| Compound | Space group | Case | Method | Remark | Result | experiment |
|---|---|---|---|---|---|---|
| ordered In0.875Al0.125Sb0.875As0.125 | Pm | - | revTPSS | doubtful: it includes the strain energy of another functional's geometry | formation energy -0.04 eV/atom | - |
| HfSTe | - | freestanding sheet, under an in-plane biaxial strain of +1% | HSE06 | - | computed smallest direct gap 1.113 eV | - |
| GeSi5 | I-4m2 | -1.5% biaxial strain in the (110) plane, other dimensions held | r²SCANh | - | computed smallest direct gap 1.115 eV | - |
| Nb2TaAsO10 | Pm | at p = 8 GPa | r²SCAN | - | computed band gap 0.79 eV | - |
| Ti2LaKO6 | I-42m | - | MACE-MPA-0 (machine-learned potential) | without LO-TO splitting | highest zone-center phonon frequency 784 cm-1 | - |
| ordered K0.5Li0.5TaO3 | R3 | ε_[0001] = +3%, uniaxial | LDA | doubtful | hole mass (harmonic mean over directions) 1.777 m_e | - |
| Ba2ZrTiO6 | P4/mmm | at 4 GPa | LDA | - | volume 13.0 Å³/atom | - |
| TaNb2VO8 | P2/m | - | PBE | doubtful | net magnetic moment 0.00 μB/atom | - |
| WTe2 | - | sheet | PBE | - | electron affinity 3.64 eV | - |
| NbFeSn2O6 | P4/mmm | - | HSE03 | - | net magnetic moment 0.50 μB/atom | - |
| B2NAs | Imm2 | with the lattice vectors of B2NP | rVV10 | - | density of states within about 0.4 eV of the Fermi level 0.052 states/eV per atom | - |
| nickel tantalate | P-1 | - | r²SCAN | - | largest spin moment on one atom 1.629 μB | NiTa2O6 (P42/mnm): ordered moment 1.93 μB (for Ni, at 2 K, by neutron diffraction, on a powder) |
| YNbO4 | P-4m2 | at 12 GPa | mBJ | - | computed band gap 2.67 eV | YNbO4 (C2/c) at ambient pressure: band gap 4.1 eV |
| KLi2AuO2 | Imm2 | - | MACE-MPA-0 (machine-learned potential) | - | volume 16.2 Å³/atom | - |
| In3GaSe3S | P3m1 | - | PBE+D3(BJ) | - | computed band gap 0.40 eV | - |
| Si4C3Ge | P6_3mc | ε_[0001] = -4.5%, uniaxial | PW91 | - | energy relative to the unstrained cell 33.26 meV/atom; uniaxial stress, positive in tension -18.72 GPa | - |
| Ru2CoSi6 | P-3m1 | - | PBE | - | formation energy -0.27 eV/atom | - |
| 2H-silver nickel oxide | P6_3/mmc | - | PBE | - | net magnetic moment 0.22 μB/atom | - |
| HfSSe | P3m1 | ε_[0001] = +1.5%, uniaxial | PBE+D3(BJ) | - | lowest optical phonon at the zone centre (negative if imaginary) 107.4 cm⁻¹ | - |
| Ruddlesden-Popper distrontium titanate | I4/mmm | - | r²SCAN | - | computed smallest direct gap 2.612 eV | - |
| AlPtW6 | Pm-3 | - | PET-OMat-S (machine-learned potential) | - | formation energy -0.04 eV/atom | - |
| ordered GeS0.5Te0.5 | Pm | +2% isotropic strain within the (001) plane | PBEsol | - | energy relative to the unstrained cell 5.798 meV/atom; mean in-plane stress, positive in tension 1.932 GPa | - |
| Sn4Cu | Ccce | - | vdW-DF | - | volume 27.2 Å³/atom | - |
| Ni3PtGeSi3 | Pm | +1% isotropic strain within the (001) plane | PBEsol | - | volume 13.1 Å³/atom | - |
| Ga5In2As7 | Cm | Cm chemical order, 38% hetero-pairs | PET-MAD-S 1.6 (machine-learned potential) | - | volume 24.4 Å³/atom | - |
| PbZnO2 | P4/nmm | +2% biaxial strain in the (001) plane | PBE+D3(BJ) | - | mean electron effective mass 0.21 m_e | - |
| ZrPtS4 | P2/m | - | rev-vdW-DF2 | - | hole mass (harmonic mean over directions) 0.553 m_e | - |
| D022 TiAl3 | I4/mmm | - | r²SCAN | - | volume 15.6 Å³/atom | - |
| Ni2CoIrSi4 | Pm | -1.2% isotropic strain within the (001) plane | PET-MAD-S 1.6 (machine-learned potential) | - | energy relative to the unstrained cell 3.582 meV/atom; mean in-plane stress, positive in tension -3.900 GPa | - |
| VAlO3 | R-3 | - | PBEsol | - | computed band gap 0.00 eV | - |
| zirconium(IV) silicate | F-43m | - | PBE | - | shear modulus (Hill average) 19.70 GPa; Young's modulus (Hill average) 55.52 GPa; elastic constant C11 119.1 GPa; elastic constant C12 93.03 GPa; elastic constant C44 25.95 GPa | ZrSiO4 (zircon, I41/amd): shear modulus 108.92 GPa (single crystal, 298 K, Hill average from single-crystal elastic constants, ultrasonic pulse), Young's modulus 210 GPa |
| molybdenum(IV) telluride | - | freestanding sheet, uniaxial strain of +1.5% in the sheet plane, transverse to the shortest primitive vector | PBEsol | - | ionization energy 4.93 eV | - |